First-principles data

DFT-HSE06 predicts that PtAlIn [No. 129] (+1.5% uniaxial strain along [100]) has a V/N of 19.5 A^3/atom.
r2SCAN+rVV10 gives MoZrVTe6 [Cm] a V/N of 26.7 A^3/atom.
Experiment gives La (Fm-3m) a volume of 37.30 Å³/atom (diffraction). DFT-PBEsol gives hcp lanthanum metal [No. 194] a V/N of 34.4 A^3/atom.
In experiments on Bi (R-3m), the volume is 35.39 Å³/atom (diffraction). HSEsol gives Bi-IV [Cmce] a V/N of 30.5 A^3/atom.
DFT-PBEsol predicts that Zr₃GeP [No. 63] has a V/N of 19.4 A^3/atom.
DFT-PBEsol predicts that BeAs₂ [No. 15] (at 8 GPa) has a V/N of 17.2 A^3/atom.
DFT-r2SCAN gives Ni₂AuIn₂ [No. 156] (at 16 GPa) a V/N of 15.2 A^3/atom.
Measurements on NbS (P63/mmc) at ambient pressure find a volume of 15.42 Å³/atom (diffraction). DFT-HSE06 gives NiAs-type niobium(II) sulfide [No. 194] (at 5 GPa) a V/N of 14.9 A^3/atom.
DFT-PBEsol gives ScGeTaO6 [P42nm] a V/N of 11.0 A^3/atom.
DFT-PBEsol predicts that Ga4AlN2As3 [R3m] (at 5 GPa) has a V/N of 16.8 A^3/atom.
DFT-PBEsol predicts that SnBe₃S₃Se [No. 25] has a V/N of 18.2 A^3/atom.
DFT-r2SCAN gives MgCdZnSe2S [P1] (P1 order with 50% unlike pairs) a V/N of 24.6 A^3/atom.